DFT results

Crystal	Symmetry	System	Theory	Remark	Theoretical band gap [eV]	lab value
ScZnTlC2	P-4m2	-	LDA	-	0.00	-
Be₂CaAs₂	P3̄m1	+2% uniaxial strain along [0001], other dimensions held	GW (G0W0@PBEsol)	-	1.44	-
VHf₂CN₂	Imm2	-3% biaxial strain in the (010) plane	PBEsol	not the ground state; doubtful	0.00	-
HfSnNa₂O₄	Cm	on the lattice of Cu2SnHfO4	vdW-DF-cx	-	1.11	-
ordered GaAs₀.₇₅P₀.₂₅	P4̄3m	-	r2SCAN	-	1.25	GaAs0.75P0.25 (alloy, F-43m): band gap 1.72 eV (film, photoluminescence)
AlWN₂	P3m1	+2.4% biaxial strain in the (0001) plane, other dimensions held	r2SCAN	-	0.00	-
ordered Hg₀.₄Zn₀.₆S₀.₈Se₀.₂	R3m	on the lattice of Cd2Zn3S4Se	HSE06	-	1.41	-
ZrTaSi₂	R3̄m	+2% biaxial strain in the (0001) plane	PW91	-	0.00	-